crystal, space group, case, measured, theory, computed bandgap energy [eV]
tetragonal rutile SnO2, -, -, band gap 3.6 eV (0 K), GLLB-SC, 3.0
hexagonal ZnS, -, -, "band gap 3.91 eV (2H, 2 K, gap at Gamma)", r2SCAN0, 4.6
B2AsSb, #115, -, -, rSCAN, 1.0
NaCl-type SrTe, -, "biaxial ε∥ = +1.6%, (001) plane", unstrained SrTe (Fm-3m): smallest direct gap 3.6 eV (optical spectroscopy), GW (G0W0@PBE), 2.9
alpha-Li2O, -, P = 5 GPa, Li2O (Fm-3m) at ambient pressure: band gap 8.0 eV, GW (G0W0@PBE), 7.6
Janus SnSSe, #156, "(0001) biaxial strain, ε∥ = +3%, ε⊥ = 0", "SnSSe (alloy, P-3m1): band gap 1.59 eV (nanostructure, diffuse reflectance)", DFT-HSE06, 1.4
Al2Ti, Immm, on the lattice of Al2Cu, -, DFT-r2SCAN, 0.0
hexagonal MgB2, -, -, "band gap 0 eV (a metal, no gap)", DFT (LDA), 0.0
zinc-blende BAs, -, "biaxial ε∥ = +3%, (001) plane", "unstrained BAs (zincblende, F-43m): band gap 1.82 eV", PBE0@PBE, 1.8
NaYS2, #166, -, "NaYS2 (R-3m): band gap 4.01 eV (doped, band edge in photoluminescence excitation)", DFT-PBEsol, 2.1
rock-salt YSe, -, "biaxial ε∥ = -1%, (001) plane", "unstrained YSe (Fm-3m): band gap 0 eV (a metal, no gap)", DFT-r2SCAN, 0.0
CaCd2P2, #164, -, "band gap 1.58 eV (powder, photoluminescence)", DFT (LDA), 0.8